{"formula": "oP10-chromium tetraboride", "xc": "DFT (PBEsol)", "cell volume per atom [A^3/atom]": 7.2, "experimental value": "CrB4 (Immm): volume = 7.45 Å³/atom (diffraction)"}
{"formula": "monoclinic Ag2SnAsP", "sg": "P2/m", "case": "(1,1) superlattice", "xc": "r2SCAN meta-GGA", "cell volume per atom [A^3/atom]": 20.6}
{"formula": "Ti2TaMoGeSi", "sg": "Pm", "case": "2 + 2 superlattice", "xc": "DFT (PBEsol)", "cell volume per atom [A^3/atom]": 15.2}
{"formula": "TiB", "sg": "Pnma", "xc": "DFT (PBEsol)", "cell volume per atom [A^3/atom]": 10.4, "experimental value": "volume = 10.67 Å³/atom (diffraction)"}